Calculated properties

PBEsol run on ZnTe, +0.5% biaxial strain parallel to (111) finished: calculated band gap = 1.20 eV; vs experiment: unstrained ZnTe (F-43m): band gap 2.26 eV (bulk)
PBE0@PBE run on KInTe2 (I4/mcm) finished: calculated band gap = 2.32 eV
HSE06@PBE run on AlSb finished: calculated band gap = 1.77 eV; vs experiment: band gap 1.68 eV (27 K)
LDA run on delafossite CuScO2 (R-3m) finished: calculated band gap = 2.15 eV; vs experiment: optical gap 3.88 eV (3-layer polytype, powder, UV-vis absorption spectra)
LDA run on C15 HfZn2 (Fd-3m), +1.6% biaxial strain parallel to (001) finished: calculated band gap = 0.00 eV; vs experiment: unstrained HfZn2 (cubic Laves, MgCu2 type, Fd-3m): band gap 0 eV (a metal, no gap)
HSE06@PBE run on HgAl2S4 (I-4) finished: calculated band gap = 3.29 eV
HSE06@PBE run on cubic BAs (F-43m), ε_[110] = -2.25%, uniaxial finished: calculated band gap = 1.56 eV; vs experiment: unstrained BAs (zincblende, F-43m): band gap 1.82 eV
PBE+D3(BJ) run on zinc-blende HgSe (F-43m) finished: calculated band gap = 0.00 eV; vs experiment: band gap 0.0 eV (zero-gap material)
rSCAN run on CaTl (Pm-3m), cell parameters taken from CaHg finished: calculated band gap = 0.00 eV
LDA run on Mg2GeO4 (Fd-3m) finished: calculated band gap = 3.23 eV; vs experiment: Mg2GeO4 (spinel, Fd-3m): optical gap 5.1 eV (film, spectroscopic ellipsometry)
HSE06@PBE run on tetragonal GeO2, -1.5% biaxial strain parallel to (001) finished: calculated band gap = 3.58 eV; vs experiment: unstrained GeO2 (rutile, P42/mnm): band gap 4.68 eV (10 K, optical absorption)
PBEsol run on K4ICl3 (Pm-3m) finished: calculated band gap = 4.52 eV
LDA run on zinc-blende BeS (F-43m), at 9 GPa finished: calculated band gap = 3.69 eV; vs experiment: BeS (F-43m) at ambient pressure: band gap 5.5 eV
MS2 run on Na (Im-3m), I-43d before relaxation finished: calculated band gap = 0.00 eV; vs experiment: band gap 0 eV (bcc, a metal, no gap)
HSE06@PBE run on rock-salt MgS (Fm-3m) finished: calculated band gap = 3.88 eV
HSE06@PBE run on YGaN2 (P-4m2), +1.5% biaxial strain in the (110) plane, other dimensions held finished: calculated band gap = 1.51 eV